KAg(NO3)2 (P21/c): calculated and measured properties

Volume. Calculations give 13.72 Å³/atom with DFT (r2SCAN). Measurements give 14.08 Å³/atom (diffraction).